PBEsol run on LiLaNBr (space group R3m) finished: mh* (harmonic average over directions) = 1.291 m_e, polycrystalline shear modulus in the Voigt-Reuss-Hill approximation = 14.67 GPa, aggregate Young's modulus Y (VRH) = 39.91 GPa, C11 = 85.41 GPa, C12 = 46.65 GPa
PBEsol+DMFT run on LiRhS₂ (space group P-3m1) finished: largest long-lived d-shell local moment in the paramagnetic state = 0.036 Bohr magnetons, max. d-shell μ_inst = 1.161 Bohr magnetons
rVV10 run on Hg2Te2Se3S (space group Cm) finished: volume per atom = 28.1 Å³/atom
r²SCAN+SOC run on Rh3AgGa2 (space group P4/mmm) finished: volume per atom = 14.2 Å³/atom
r²SCAN+D3(BJ) run on Sn3SeS5 (space group P3m1), -0.75% biaxial strain in the (0001) plane finished: theoretical smallest direct gap = 1.639 eV
PBEsol run on ZnO (space group F-43m) finished: average lattice thermal conductivity at room temperature = 52.65 W/(m·K), average κL at room temperature (isotopically pure) = 59.14 W/(m·K) [observed: ZnO (P63mc): thermal conductivity = 54 W/(m K) (300 K, handbook value)]
HSE06 run on AgSn₂Br₅ (space group C2/c) finished: theoretical Eg = 3.04 eV
r2SCAN run on ordered VNi₂Al₀.₅Ga₂.₅ (space group I4/mmm) finished: near-Fermi-level density of states (DOS, window half-width ≈ 0.4 eV) = 0.481 states/eV per atom, highest Γ-point phonon frequency of the simulation cell = 337.5 cm⁻¹, mixing enthalpy with respect to P4/mmm VNi₂Al₃ and P4/mmm VNi₂Ga₃ = -17.29 meV per atom